Simulation summary

[r2SCAN+rVV10] Ca2N [R-3m, no. 166]: K0 = 37 GPa; vs measured: bulk modulus 45 GPa (synchrotron powder XRD in a diamond-anvil cell at room temperature)
[r2SCAN+D4] Ca10Ge16B6O51 [Pba2, no. 32]: average volume per atom = 11 Å3/atom
[revPBE] KPb2Cl5 [P21/c]: elastic constant C33 = 19.4 GPa, elastic constant C44 = 4.2 GPa, elastic constant C66 = 4.5 GPa
[MS2] CsYZnSe3 [Cmcm]: unit-cell edge length a = 4.140 angstrom, lattice parameter b = 16.064 angstrom, unit-cell parameter c = 10.919 angstrom; vs measured: a = 4.141, b = 15.815, c = 10.928 Å (153 K, diffraction, on the paper's own axes)
[BLYP] Rh2FeSn [I4/mmm]: μ_spin(Rh) = 0.40 Bohr magnetons, μ_spin(Fe) = 3.14 Bohr magnetons
[LAK] cubic NiS2, with r2SCAN cell and atomic positions: calculated Eg (direct) = 1.40 eV
[TASK] CoSb3 [Im-3, no. 204], with r2SCAN cell and atomic positions: calculated bandgap energy = 0.5 eV; vs measured: band gap 0.03 eV (skutterudite, ultraviolet photoemission spectroscopy)
[vdW-DF3-opt2] wurtzite BeO: longitudinal sound speed = 11.9 km s⁻¹, transverse speed of sound = 7.27 km s⁻¹, ΘD = 1251 K; vs measured: longitudinal speed of sound 11.44 km/s (ceramic, 99.9% pure, 0.6% porosity), transverse speed of sound 7.345 km/s (bromellite, polycrystal, 298 K, ultrasonic interferometry), Debye temperature 1173 K (approximate)